{"formula": "Ag13In3", "sg": "Amm2", "xc": "r2SCAN", "N(E) within ~0.4 eV of EF [states/eV per atom]": 0.284}
{"formula": "FeSi-type ruthenium monosilicide", "case": "biaxially strained by +1.5% in the (111) plane, cell otherwise fixed", "xc": "HSE06", "calculated energy gap [eV]": 0.73, "experiment": "unstrained RuSi (P213): band gap 0.31 eV (activated resistivity)"}
{"formula": "MnNi3Y2Ge4", "sg": "P-4m2", "xc": "LDA", "N(E) within ~0.2 eV of EF [states/eV per atom]": 0.582, "spin polarisation of the electronic states near the Fermi level [%]": 2.55, "largest atomic spin magnetic moment [μB]": 1.993}
{"formula": "Co3Ti2Ge", "sg": "P63/mmc", "xc": "PBEsol", "remark": "without LO-TO splitting", "highest phonon wavenumber at q = 0 (without LO–TO splitting) [cm^-1]": 396}
{"formula": "C7H8Cl2O4", "sg": "C2", "case": "at a pressure of 2 GPa", "xc": "TASK", "remark": "doubtful", "electron effective mass [m_e]": 5.31}
{"formula": "ZnInF6", "sg": "R-3", "case": "+2.4% uniaxial strain along [0001]", "xc": "r2SCAN", "lattice parameter a [Å]": 5.032, "unit-cell edge length c [Å]": 14.34, "D_calc [g/cm3]": 4.662, "mean nearest-neighbor separation [Å]": 1.959, "minimum distance from In to its nearest neighbors [Å]": 2.077, "largest In–ligand distance in the first coordination shell [Å]": 2.077}
{"formula": "BiInCoNi3", "sg": "P-6m2", "xc": "HISS+SOC", "N(E) within ~0.2 eV of EF [states/eV per atom]": 0.481}
{"formula": "TiGeO4", "sg": "Cmmm", "case": "lattice parameters set to SnGeO4 values", "xc": "r2SCAN", "Debye temperature from elastic constants [K]": 730.0}
{"formula": "Ni5Ru", "sg": "Amm2", "case": "biaxial ε∥ = +1.2%, (010) plane", "xc": "PBEsol", "net spin moment [μB per atom]": 0.55}
{"formula": "HgMn4S4Te", "sg": "Cm", "case": "lattice parameters set to Cd4HgS4Te values", "xc": "PBEsol+DMFT", "largest long-lived d-shell local moment in the paramagnetic state [μB]": 4.837, "maximum short-time (τ = 0) d-shell moment [μB]": 4.853}
{"formula": "Ni2Pd2Co", "sg": "I4mm", "xc": "HSE06", "net spin moment [μB per atom]": 0.92}
{"formula": "NiMoTi2", "sg": "P4/mmm", "xc": "MS1", "ΔHf [eV atom⁻¹]": -0.28}
{"formula": "NbHf2Ge2", "sg": "P4/mbm", "case": "lattice parameters set to Ti2NbGe2 values", "xc": "r2SCAN", "mean nearest-neighbor separation [Å]": 2.561, "average of the 6 shortest interatomic distances from the Hf site [Å]": 2.666}
{"formula": "Pd2CrO6", "sg": "C2/m", "case": "AFM, alternating (110) planes", "xc": "r²SCAN+rVV10", "atomic volume [Å³/atom]": 11.1}
{"formula": "Ni5CoFe", "sg": "R3m", "xc": "EAM (force field)", "atomic volume [Å³/atom]": 11.0}
{"formula": "ZnWO4", "sg": "P2/c", "xc": "HSE06", "lattice parameter a [Å]": 4.704, "cell length b [Å]": 5.743, "unit-cell edge length c [Å]": 4.930, "D_calc [g/cm3]": 7.812, "mean nearest-neighbor separation [Å]": 1.870, "angle β between the conventional lattice vectors a and c [deg]": 90.76, "experiment": "a = 4.68, b = 5.712, c = 4.933 Å (wolframite, powder x-ray diffraction, on the paper's own axes), density 7.8 g/cm³ (experimental density)"}
{"formula": "InB7P6As2", "sg": "P3m1", "case": "biaxial ε∥ = +1.6%, (0001) plane", "xc": "r²SCAN+D3(BJ)", "strain along the (0001) plane normal [%]": -0.185}
{"formula": "Pd5PbAs", "sg": "P4/mmm", "xc": "WC", "remark": "doubtful: it includes the strain energy of another functional's geometry", "ΔHf [eV atom⁻¹]": -0.31}
{"formula": "dizirconium carbide", "sg": "P-3m1", "xc": "PBEsol", "N(E) within ~0.2 eV of EF [states/eV per atom]": 0.692, "mean Fermi speed [10⁵ m/s]": 2.879}
{"formula": "silver aluminium diselenide", "sg": "Amm2", "xc": "PBEsol", "remark": "doubtful: it relaxed to a cell whose proportions differ from the given one's by over 8%", "atomic volume [Å³/atom]": 24.6, "experiment": "AgAlSe2 (I-42d): volume 23.83 Å³/atom (diffraction)"}
{"formula": "Cd4PbTe5", "sg": "R3m", "xc": "r2SCAN", "calculated lowest direct band-gap energy E_dir [eV]": 1.287}
{"formula": "monoclinic KO3Cl", "xc": "PBEsol", "atomic volume [Å³/atom]": 17.3, "experiment": "volume 17.05 Å³/atom (diffraction)"}
{"formula": "Cr5V3", "sg": "P4/mmm", "case": "biaxially strained by +2% in the (110) plane, cell otherwise fixed", "xc": "SevenNet-0 (machine-learned potential)", "strain energy [meV/atom]": 12.84, "⟨σ∥⟩ (tension positive) [GPa]": 7.664}
{"formula": "Ge2SeTe", "sg": "Cm", "xc": "B3LYP", "calculated lowest direct band-gap energy E_dir [eV]": 1.609, "median of the optical transition energies [eV]": 3.817}
{"formula": "CuCaAs", "sg": "P63/mmc", "xc": "r2SCAN", "remark": "doubtful: it includes the strain energy of another functional's geometry", "ΔHf [eV atom⁻¹]": -0.94}
{"formula": "CrSn3", "sg": "I4/mmm", "xc": "HSE06", "ΔHf [eV atom⁻¹]": 0.17}
{"formula": "HfK2PoO6", "sg": "Fm-3m", "xc": "PBEsol", "Voigt–Reuss–Hill shear modulus [GPa]": 99.71, "isotropic Young's modulus in the Voigt–Reuss–Hill (VRH) scheme [GPa]": 244.0, "c11 [GPa]": 342.6, "c12 [GPa]": 49.18, "c44 [GPa]": 76.65}
{"formula": "PdFeS2", "sg": "P-6m2", "case": "at a pressure of 16 GPa", "xc": "HISS", "calculated energy gap [eV]": 0.00}
{"formula": "ZnCdSSe", "sg": "R3m", "xc": "r2SCAN", "calculated energy gap [eV]": 1.27, "experiment": "Cd0.5Zn0.5S0.5Se0.5 (wurtzite, P63mc): band gap 2.43 eV (film, 300 K, optical transmission)"}
{"formula": "As2SbTe3", "sg": "P-3m1", "xc": "vdW-DF2", "remark": "doubtful: it includes the strain energy of another functional's geometry", "ΔHf [eV atom⁻¹]": 0.16}
{"formula": "MoCu", "sg": "Pmma", "case": "on the lattice of MoIr", "xc": "WC", "N(E) within ~0.2 eV of EF [states/eV per atom]": 0.778, "mean Fermi speed [10⁵ m/s]": 3.749}
{"formula": "Sc3InGaN5", "sg": "Imm2", "case": "-1.5% biaxial strain in the (001) plane", "xc": "HSE06", "lattice parameter a [Å]": 3.113, "cell length b [Å]": 4.451, "unit-cell edge length c [Å]": 15.89, "D_calc [g/cm3]": 5.876, "mean nearest-neighbor separation [Å]": 2.187, "minimum distance from Ga to its nearest neighbors [Å]": 2.129}